Computed values

With r2SCAN+rVV10, from the Fermi surface, we obtain for ScCsI3 (space group P63/mmc) a mean plasma frequency of 1.77 eV.

Calculations on Th2RhAu (space group P21/m) (wavelength: 633, thickness: 10) with DFT (r2SCAN) yield a least plasma energy over polarisations of 3.92 eV, a ratio of the second-greatest to the greatest of the three principal plasma energies of 0.97, a reflectance at 633 nm of 57 %, a plasmonic quality −ε1/ε2 at 633 nm of 0.28, a lightness L* of 77 and a redness a* of 2.

Calculations on CsMnCrBr6 (space group R3) with r2SCAN+U+rVV10 yield a formation energy of -1.20 eV per atom.

With G0W0@r2SCAN (with r2SCAN's spin-orbit coupling added), we obtain for CsBiO2 (space group C2/c) a calculated least direct gap by G0W0 with spin-orbit coupling of 3.90 eV and a calculated excess of the least direct gap over the band gap by G0W0 with spin-orbit coupling of 0.00 eV.

With HSE06+D3, we obtain for Rb$_{2}$(NO$_{2}$)Cl (space group #8) a formation energy of -1.39 eV per atom.

With self-consistent phonons (a learned potential corrected by r2SCAN, on DFT's structure as the potential relaxed it when warm), we obtain for BaCu3InS4 (space group Ama2) a vibrational free energy at 300 K by SCPH in a potential corrected to r2SCAN of -31.1 meV per atom, a volume at 300 K by SCPH in a potential corrected to r2SCAN of 21.42 Å³ per atom and an anharmonicity σ at 300 K by SCPH in a potential corrected to r2SCAN of 0.36.

With r2SCAN+rVV10, we obtain for Na$_{3}$Cu$_{4}$Se$_{4}$ (space group #12) a least plasma energy over polarisations of 0.31 eV, a share of sunlight that a flat surface absorbs of 70 %, a plasmonic quality −ε1/ε2 at 633 nm of 0.00 and a reflectance at 633 nm of 21 %.

Calculations on WS$_{2}$ (space group #166) (start: r²SCAN) with derived from G0W0@r2SCAN yield a calculated mismatch between the G0W0 gap and 1.7 eV of 0.07 eV.

With DFT (PBEsol), we obtain for MgRh$_{2}$Al (space group #225) a phonon-limited resistivity at 300 K along the best direction of 2.90 μΩ cm, a ratio of the highest to the lowest resistivity by direction of 1.00, a phonon-limited resistivity at 77 K by Ziman's formula of 0.38 μΩ cm, a rise of the phonon-limited resistivity with temperature at 300 K of 0.38 % per K, a Drude lifetime of the electrons at 300 K of 44.7 fs and a plasma energy in PBEsol of 6.14 eV.

With r2SCAN+rVV10, from the optical spectrum, we obtain for AcTe$_{3}$S (space group #129) a plasma energy of the free electrons of 6.42 eV.

Calculations on Li$_{8}$BaAu (space group #38) with r2SCAN+rVV10 yield a formation energy of -0.13 eV per atom.

With r2SCAN+D4, we obtain for Cd$_{2}$At$_{2}$IO$_{9}$(IO$_{3}$) (space group #4) an energy above competing phases of 10 meV/atom.

Calculations on BaCuSi (space group P213) with DFT (r2SCAN) yield a density of 5.25 g/cm³, an energy above competing phases of 21 meV/atom, a cohesive energy of 3.89 eV/atom and a states at Fermi level of 0.45 per eV per atom.

Calculations on LiAlSiS$_{4}$ (space group #82) with r2SCANh yield a calculated band gap of 4.50 eV.

Calculations on Nb$_{2}$In$_{7}$C (space group #164) with DFT (r2SCAN) yield a magnetic moment of 0.00 μB per atom.

With r2SCAN+rVV10, we obtain for Lu$_{3}$AgSiSe$_{7}$ (space group #173) a volume of 22.4 Å³ per atom.

With DFT (r2SCAN), we obtain for LiBaAuSbAs (space group P4/nmm) a magnetic moment of 0.00 μB per atom.

Experiment gives ScOF (P21/c) a volume of 11.46 Å³/atom (diffraction). Calculations on ScOF (space group #139) with hybrid DFT (HSE06) yield a volume of 14.2 Å³ per atom.

Calculations on LiBeB$_{3}$N$_{4}$ (space group #160) with DFT (PBE) yield a magnetic moment of 0.00 μB per atom.

With Boltzmann equation in r2SCAN, we obtain for Rb$_{2}$ZnGeO$_{4}$ (space group #7) (temperature: 300) a mean width of the phonons, as a share of their frequency, at 300 K by the Boltzmann equation in r2SCAN of 16.1 %.

Calculations on Rb$_{2}$AuTl (space group #139) (no spin) with DFT (r2SCAN) yield a volume of 37.8 Å³ per atom.

With DFT (r2SCAN), we obtain for BaZnF$_{4}$ (space group #88) an electronic permittivity of 2.25, a lowest optical vibration at Γ of 48 cm⁻¹ and a highest vibration at Γ, with the longitudinal shift of 498 cm⁻¹.

With r2SCAN+rVV10, we obtain for PdTeSe (space group Cc) a volume of 22.6 Å³ per atom.

With r2SCAN+rVV10, we obtain for ordered Na$_{0.5}$Li$_{0.5}$ZnP (space group #186) (remark: without LO-TO splitting) a highest zone-center phonon of 458 cm⁻¹.